Calculated properties

PET-OMat-S (machine-learned potential) run on MnPtCu2 (P4/mmm) finished: volume per atom = 13.5 Å³/atom
rev-vdW-DF2 run on Mo3S2Se4 (#8) finished: volume per atom = 19.5 Å³/atom
r2SCAN run on Y5Ti3N8 (#166) finished: volume per atom = 12.4 Å³/atom
r2SCAN run on In4SiO8 (#12), at 12 GPa finished: volume per atom = 11.7 Å³/atom
r²SCAN+D3(BJ) run on RuBi4Br2 (#87), +3% biaxial strain in the (110) plane (remark: doubtful: the cells may differ in a second way, such as a distortion that only some of them made, so their differences needn't come from the stated change) finished: volume per atom = 32.4 Å³/atom
HSE06+D3 run on SnH2F2 (#15), at 4 GPa finished: volume per atom = 10.7 Å³/atom
PET-OMAD-S (machine-learned potential) run on Mg3Al (#139) finished: volume per atom = 20.5 Å³/atom
PET-OMAD-S (machine-learned potential) run on LaIrPdSb2 (#129) finished: volume per atom = 22.0 Å³/atom
PBEsol run on Hg2MgSeTe2 (#156) finished: volume per atom = 31.9 Å³/atom
PET-MAD-S 1.6 (machine-learned potential) run on V5MnSi2 (P-4m2), +0.75% uniaxial strain along [001] finished: volume per atom = 12.4 Å³/atom
PET-OMat-S (machine-learned potential) run on Ca2MgCu2 (#71) finished: volume per atom = 23.1 Å³/atom
PBEsol run on Ni6AlTe2 (I4mm), -1.5% uniaxial strain along [001] finished: volume per atom = 14.0 Å³/atom
r2SCAN run on Cu2ZnSnS4 (#31), -2.4% biaxial strain in the (010) plane finished: volume per atom = 19.3 Å³/atom; vs lab value: unstrained Cu2ZnSnS4 (I-4): volume 20.02 Å³/atom (293 K, diffraction)
r2SCAN run on Sr2GaP2O8F2 (P21/c), +0.75% biaxial strain in the (001) plane finished: volume per atom = 12.9 Å³/atom
WC run on HgSiSe (#156), at 1 GPa finished: volume per atom = 20.9 Å³/atom
PBEsol run on Ba2WCuO6 (#139), -1% biaxial strain in the (001) plane finished: volume per atom = 13.2 Å³/atom; vs lab value: unstrained Ba2WCuO6 (I4/m): volume 13.37 Å³/atom (diffraction)